formula, symmetry, case, lab value, functional, theoretical smallest valence-to-conduction band gap at the same k-point [eV]
fluorite-type silicon dioxide, "Fm-3m, No. 225", -, "SiO2 (P42/mnm): optical gap = 8.75 eV (single crystal, 290 K, optical absorption threshold)", PBEsol, 1.893
wurtzite ZnS, P63mc, +1.5% uniaxial strain along [0001], "unstrained ZnS (2H, P63mc): band gap = 3.91 eV (2 K, gap at Gamma)", LDA+U, 2.309
SnGeO4, Cmmm, -, -, GW (G0W0 from PBE), 2.092
NaHF2 (sodium hydrogen fluoride), "R-3m, No. 166", -, -, PBE, 6.965
ordered Mg0.25Cd0.5Zn0.25O, "Pm, No. 6", +3.6% biaxial strain in the (001) plane, -, PBE0, 2.717
ordered Hf0.5Ti0.5O2, "P2_1, No. 4", +1% uniaxial strain along [100], -, PBEsol, 2.510
KLaSn2O6, P4/mmm, at 7.5 GPa, -, HSE06@PBE, 3.926
ordered K0.5NaLi0.5O, "I4mm, No. 107", -, -, HSE06, 3.203